Simulation summary

crystal & symmetry & case & observed & theory & remark & result \\
\hline
AgInTe$_2$ & No. 160 & - & - & DFT-PBEsol & doubtful & mean carrier speed at the Fermi energy 3.571 10⁵ m/s \\
VSnS$_4$ & No. 12 & - & - & LDA (VWN) & - & net magnetic moment μ 0.1 Bohr magnetons per atom \\
SnGe$_2$S$_3$ & No. 156 & - & - & SevenNet-l3i5 (machine-learned potential) & doubtful: it relaxed to a cell whose proportions differ from the given one's by over 8% & B$_0$ 25 GPa \\
Sr3VMnO8 & R3m & +3% biaxial strain in the (0001) plane & - & LDA+U & - & harmonic mean of the directional hole effective masses 3.545 m0; largest single-site spin moment (m$_{max}$) 1.895 μ_B \\
PbGe$_7$ & No. 25 & - & - & DFT (LDA) & - & E$_{form}$ 0.1 eV atom⁻¹ \\
CdP2 & I4122 & - & CdP2 (P43212): band gap 2.06 eV (single crystal, 300 K) & GLLB-SC & - & theoretical band-gap energy 1.1 eV \\
HfTaVSi$_6$ & No. 3 & - & - & DFT-PBEsol & - & volume per atom 14 Å³/atom \\
Cd4SSeTe2 & Pm & -0.5% [010] uniaxial strain & - & DFT-HSE06 & - & theoretical band-gap energy 0.7 eV \\
Ba$_3$Bi$_2$O$_6$ & No. 139 & - & - & DFT-PBEsol & doubtful & lattice parameter c 20.14 Å \\
Au$_3$Ge & No. 225 & - & - & DFT-r2SCAN & - & density of states N(E) averaged over approximately E$_F$ ± 0.2 eV 0.180 states/eV per atom; mean carrier speed at the Fermi energy 12.14 10⁵ m/s \\
tetragonal PbTiO$_3$ & No. 99 & +2% (001) biaxial strain & - & B3LYP & - & theoretical band-gap energy 3.2 eV \\
SrAg$_4$Sb$_2$ & No. 166 & - & volume 23.19 Å³/atom (295 K, diffraction) & DFT-PBE & - & volume per atom 24 Å³/atom \\
ZrO2 & C2/m & - & - & DFT-PBEsol & doubtful: it includes the strain energy of another functional's geometry & relative total energy (Pnma phase taken as zero) -114.2 meV per atom \\
Sc2AlGaO6 & Cm & +1.2% biaxial strain in the (010) plane & - & optB88-vdW & - & m$_e$* 0.55 m0 \\
alpha-Sn & No. 227 & uniaxial strain ∥ [001]: -1.6% & - & PET-OMAD-S (machine-learned potential) & - & elastic strain energy 0.978 meV per atom; uniaxial stress (+ tensile, − compressive) -0.539 GPa \\
hexagonal WC & P-6m2 & - & - & DFT-PBE & - & frequency of the lowest Γ-point optical mode (negative values denote imaginary frequencies) 564.6 cm-1 \\
In$_7$Te$_{10}$ & No. 155 & under biaxial strain of +2.4% in the (11-20) plane, other dimensions fixed & - & DFT-PBEsol & - & theoretical band-gap energy 0.9 eV \\
Sn$_4$SSe$_2$Te & No. 6 & lattice fixed to that of Ge$_4$SSe$_2$Te & - & rev-vdW-DF2 & - & mean distance to the closest neighbouring atom 2.716 Å; mean first-shell distance ⟨R⟩ for the Sn site 2.744 Å \\
Ga$_3$Al$_3$As$_5$Sb & No. 8 & +1% (001) biaxial strain & - & GFN1-xTB (tight binding) & - & volume per atom 24 Å³/atom \\
Ni9Pt2Pd & P4/mmm & - & - & SevenNet-l3i5 (machine-learned potential) & - & elastic stiffness c44 92.33 GPa \\
Bi$_3$SbSeTe$_5$ & No. 8 & - & - & DFT-r2SCAN & - & theoretical band-gap energy 0.3 eV \\
VPb$_3$ & No. 223 & - & - & SevenNet-0 (machine-learned potential) & - & volume per atom 27 Å³/atom \\
cubic BaTiO$_3$ & - & +1% (001) biaxial strain & - & rigid-ion Morse (force field) & - & elastic strain energy 1.610 meV per atom; mean biaxial stress (tension positive) 1.985 GPa \\
BaCaTi$_2$O$_6$ & No. 123 & lattice fixed to that of BaCaZr$_2$O$_6$ & - & DFT-PBE & - & mean distance to the closest neighbouring atom 2.231 Å; mean distance between the titanium site and the 6 closest atoms 2.090 Å \\
Ag6CTe & P-6m2 & - & - & PBE+rVV10L & - & density of states N(E) averaged over approximately E$_F$ ± 0.2 eV 0.270 states/eV per atom \\
GdB$_3$C$_3$ & No. 160 & - & - & DFT-PBEsol & - & density 5.495 g/cm3; mean distance to the closest neighbouring atom 1.664 Å; cell length a 7.394 Å; lattice parameter c 4.322 Å; mean distance between the gadolinium site and the 6 closest atoms 2.502 Å \\
SnGeSi & No. 156 & +2.4% [0001] uniaxial strain, lateral dimensions fixed & - & optB88-vdW & - & density of states N(E) averaged over approximately E$_F$ ± 0.2 eV 0.066 states/eV per atom; elastic strain energy 5.423 meV per atom; uniaxial stress (+ tensile, − compressive) 2.639 GPa \\
YLiH$_2$F$_2$ & No. 160 & - & - & mBJ & - & theoretical minimum direct band gap 5.564 eV \\
Li2CdZnP2 & R3m & - & - & DFT-PBEsol & - & frequency of the lowest Γ-point optical mode (negative values denote imaginary frequencies) 77.86 cm-1 \\
CdGeNAs & No. 156 & lattice fixed to that of CdGeNSb & - & DFT (LDA) & - & theoretical band-gap energy 0.0 eV \\
AlBiO$_3$ & No. 148 & lattice fixed to that of TiBiO$_3$ & - & optB88-vdW & - & theoretical minimum direct band gap 1.894 eV \\
CoNi$_3$ & No. 166 & uniaxial strain ∥ [0001]: -0.5% & - & MEAM (force field) & - & elastic strain energy 0.246 meV per atom; uniaxial stress (+ tensile, − compressive) -1.462 GPa \\